First-principles data

## AgAuBaGe₂ (space group I4̄m2), (100)-oriented surface, film 4.6 angstroms in thickness
r2SCAN meta-GGA results
theoretical band gap: 0.00 eV

## CoTeBr (space group Pmmn), nanosheet, 2 layers thick
PBEsol+DMFT results
theoretical band gap: 0.00 eV

## AlPd₃Pt₄ (space group Fmmm)
HSEsol results
theoretical band gap: 0.00 eV

## Rh₃Ti₂ (space group I4/mmm), (001)-oriented surface, film 7.5 angstroms in thickness
r²SCAN+rVV10 results
theoretical band gap: 0.00 eV

## In₂Mg₅Sr (space group Immm), (010)-oriented surface, film 4.3 angstroms in thickness
r²SCAN+D3(BJ) results
theoretical band gap: 0.00 eV

## Pd₄SeS₇ (space group P3m1)
HSE06+D3(BJ) results
theoretical band gap: 0.00 eV

## Sn₂CuNi (space group P3̄m1)
HSE06 hybrid DFT results
theoretical band gap: 0.00 eV

## MoPt5 (space group P-62m), (10-10) surface, 16.6 Å film
BEEF-vdW results
theoretical band gap: 0.00 eV

## Ti (space group R-3m)
HSE12s results
theoretical band gap: 0.00 eV
lab value: Ti (hexagonal): band gap = 0 eV (a metal, no gap)

## ZrSeS (space group Imma)
r2SCAN meta-GGA results
theoretical band gap: 0.36 eV
lab value: ZrSeS (alloy, P-3m1): band gap = 1.32 eV (optical absorption)

## TiZnCu₂S₄ (space group Pmn2₁)
mBJ results
theoretical band gap: 1.13 eV

## SnNi₂Pu₂ (space group P4/mbm), (100)-oriented surface, film 3.5 angstroms in thickness
LDA+SOC results
remark: not the ground state
theoretical band gap: 0.00 eV

## WTa₃, film with its surfaces parallel to the (110) planes, ~9 Å thick, outermost W replaced by Re
HSE06 hybrid DFT results
theoretical band gap: 0.00 eV

## MoNbS₃Se (space group Cm)
TM results
theoretical band gap: 0.00 eV

## Fe₃As (space group Pm3̄m), (111)-oriented surface, film 8.3 angstroms in thickness
PBEsol+DMFT results
theoretical band gap: 0.00 eV

## Sr4In2Ga (space group R-3m), (10-11) surface, 9.5 Å film
HSE06 hybrid DFT results
theoretical band gap: 0.00 eV